DFT results

As measured, bulk MgSiO3 (enstatite, Pbca) has a band gap of 8.8 eV (300 K, normal-incidence specular reflectance). With PBE+D3(BJ), we obtain for the (001) surface of MgSiO3 (space group C2/m) (16.7 Å film) a calculated bandgap energy of 2.53 eV. With HSE06, we obtain for a (10-10)-cut slab of Al$_5$GaN$_6$ (t$_{film}$ ≈ 9 Å, surface ∥ parent {11-20}_hex, In replacing the outermost Al) a calculated bandgap energy of 2.19 eV. With GGA-PBE, we obtain for TiHfW$_2$O$_8$ (space group Pmmm) a calculated bandgap energy of 0.00 eV. Calculations on the tetragonal SnP (1 0 0) surface (slab thickness = 5.7 Å) with PW91 yield a calculated bandgap energy of 0.00 eV. As measured, bulk TaSi2 (P6222) has a band gap of 0 eV (a metal, no gap). Calculations on the C40 TaSi$_2$ (0001) surface (slab thickness = 10.9 Å) with GGA-PBE yield a calculated bandgap energy of 0.00 eV. When bulk Sb2SeTe2 (alloy, R-3m) is measured, the band gap is 0.42 eV (98 K, FTIR). Calculations on a two-dimensional (2D) nanosheet of Sb$_2$SeTe$_2$ (space group R3m) (layer number N = 1) with PBE+D3 yield a calculated bandgap energy of 0.86 eV. Calculations on a (110) film of HfCd (about 9 Å thick ({100} on the underlying cubic axes)) with GGA-PBE yield a calculated bandgap energy of 0.00 eV. Calculations on In4SbAs2P (space group P-42m) with LDA yield a calculated bandgap energy of 0.00 eV.